cubic KCuF3 (potassium copper fluoride) [Pm-3m] by LDA => volume per atom 12.2 Å³ per atom; vs observed: KCuF3 (I4/mcm): volume = 13.48 Å³/atom (diffraction)
monoclinic GeZrO4 [P21/m], -1% [010] uniaxial strain by PBE => volume per atom 11.9 Å³ per atom; vs observed: unstrained GeZrO4 (I41/a): volume = 10.41 Å³/atom (diffraction)
hcp lithium, biaxial ε_∥ = +2.4%, (11-20) plane by MEAM (force field) => volume per atom 21.9 Å³ per atom; vs observed: unstrained Li (P63/mmc): volume = 21.34 Å³/atom (78 K, diffraction)
rhombohedral ZnSnO3 (zinc metastannate) [R3c] by PET-OMAD-S (machine-learned potential) => volume per atom 11.3 Å³ per atom
orthorhombic WS2 (tungsten disulfide) [Pnma] by rVV10 => volume per atom 19.1 Å³ per atom; vs observed: WS2 (R3m): volume = 17.74 Å³/atom (diffraction)
cubic ScB12 (scandium dodecaboride) [Fm-3m] by PBEsol => volume per atom 7.7 Å³ per atom; vs observed: volume = 7.80 Å³/atom (diffraction)
HfZrTiN3 [Imm2], -2% biaxial strain in the (001) plane by PBE => volume per atom 10.9 Å³ per atom
K3SbO4 [I-43m] by MACE-MPA-0 (machine-learned potential) => volume per atom 20.5 Å³ per atom
gallite (copper gallium sulfide) by PET-MAD-S 1.6 (machine-learned potential) => volume per atom 18.6 Å³ per atom; vs observed: volume = 18.75 Å³/atom (diffraction)
monoclinic WGeSiO6 [P2], +3% [001] uniaxial strain by MACE-MPA-0 (machine-learned potential) => volume per atom 17.6 Å³ per atom
HfGeSi2O8 [R3m] by MACE-MPA-0 (machine-learned potential) => volume per atom 21.2 Å³ per atom
tetragonal Sr2TiSnO6 [P4/mmm], at p = 4 GPa by LAK => volume per atom 12.7 Å³ per atom
NbSnS4 [P2/m], at 1 GPa by PBE+D3(BJ) => volume per atom 20.5 Å³ per atom
trigonal WSiC2 [P3m1] by LAK => volume per atom 11.7 Å³ per atom
orthorhombic W5Co [Cmmm], at p = 7.5 GPa by MACE-MPA-0 (machine-learned potential) => volume per atom 14.9 Å³ per atom
trigonal Hf3TaNb2C6 [P-3m1] by PBE => volume per atom 11.9 Å³ per atom
B2 FeCo [Pm-3m] by PBEsol => volume per atom 11.0 Å³ per atom; vs observed: volume = 11.66 Å³/atom (diffraction)
ScPb2BiO6 [Amm2] by SevenNet-l3i5 (machine-learned potential) => volume per atom 15.4 Å³ per atom
wurtzite cadmium sulfide, biaxial ε_∥ = +1.2%, (11-20) plane by Stillinger-Weber (force field) => volume per atom 25.3 Å³ per atom; vs observed: unstrained CdS (P63mc): volume = 25.12 Å³/atom (diffraction)
tetragonal TiTaAl2 [I4/mmm] by r²SCAN => volume per atom 16.2 Å³ per atom
orthorhombic FeSe (iron selenide) [Cmme], biaxial ε_∥ = +0.5%, (001) plane by rev-vdW-DF2 => volume per atom 18.4 Å³ per atom; vs observed: unstrained FeSe (P4/nmm): volume = 19.68 Å³/atom (293 K, diffraction)
Ga2AlPAs2 [P3m1], -0.75% biaxial strain in the (11-20) plane by PBEsol => volume per atom 21.6 Å³ per atom
tetragonal YTlTe2 [I4/mcm] by PET-MAD-S 1.6 (machine-learned potential) => volume per atom 36.2 Å³ per atom
hexagonal NbAs (niobium arsenide) [P63/mmc] by r²SCAN => volume per atom 17.8 Å³ per atom; vs observed: NbAs (I41md): volume = 17.39 Å³/atom (diffraction)